Simulation summary

When Sr2CaMoO6 (P21/c) at ambient pressure is measured, the band gap is 2.7 eV (powder, diffuse reflectance). HSE06 gives Sr₂CaMoO₆ [Fm-3m] (at 2 gigapascals) a calculated lowest direct bandgap of 3.522 eV.
PBE predicts that NaLiNb₂O₆ [R3] has a cell volume per atom of 11.8 A^3/atom.
PBEsol+D3(BJ) predicts that KInSe2 [I-42d] (+2% biaxial strain in the (001) plane, other dimensions held) has a me* of 0.27 mₑ.
PBE gives Ag₂Li₃F₅ [I4/mmm] (remark: doubtful) a near-Fermi-level density of states (DOS, window half-width ≈ 0.2 eV) of 0.209 states/eV per atom.